Simulation summary

According to r²SCAN, tetragonal C1 Ca2 In1 Ir1 (P4/mmm) (remark: metallic, and in good metals electrons carry most of the heat) has a Pugh's ductility index (B/G) of 1.78, a longitudinal sound velocity of 4.72 km s⁻¹, a transverse speed of sound of 2.68 km s⁻¹, a mean acoustic wave velocity of 2.97 km s⁻¹, a Debye temperature θ_D of 324 K and a minimum lattice thermal conductivity of 0.75 W/(m·K).
According to r²SCAN, orthorhombic Ca1 Ga3 In1 (Pmn21) has an E_f of -0.32 eV per atom.
According to r²SCAN, tetragonal Ga2 Rh1 Sc2 (P4/mbm) has a number of electrons in occupied 3d states per Sc atom of 1.8, an occupied Sc 3d band centre relative to E_F of -1.70 eV, a number of electrons in occupied 4d states per Rh atom of 8.4, an occupied Rh 4d band centre relative to E_F of -2.11 eV, a number of electrons in occupied 4s states per Ga atom of 1.2 and an occupied Ga 4s band centre relative to E_F of -6.58 eV.
At the r²SCAN level, monoclinic I1 O6 Pd1 Sr1 (C2) shows a ΔE to next VB (same spin) of 0.95 eV.
At the r2SCAN+SOC level, trigonal F6 Ge1 K1 Tl1 (P312) shows a hole-band spin splitting of 3 meV, a conduction-band spin splitting of 7 meV and a coefficient α of the linear-in-k spin splitting in the conduction band of 0.16 eV Å.
According to r2SCAN+U+rVV10 shifted to the HSE06 gap, monoclinic Fe(NH3)2C2O4 (C2/c) has a theoretical E_onset − E_g of 0.00 eV, a lowest photon energy with direct absorption coefficient α_dir ≥ 10 μm⁻¹ of 5.79 eV, an optical absorption coefficient for vertical transitions at a wavelength of 589 nm of 0.00 per μm and a theoretical maximum power conversion efficiency of a 0.5 μm thick solar cell from direct absorption of 6.1 %.
According to r²SCAN, trigonal C2 In2 V1 Zr3 (P3m1) has an E_f of -0.68 eV per atom.
According to r²SCAN, hexagonal Mg5 Pd2 (P63/mmc) has an E_f of -0.47 eV per atom. In experiments on it, the formation enthalpy is -328 kJ/mol (Mg5 Pd2 intermetallic, 298 K, solution calorimetry in liquid Al).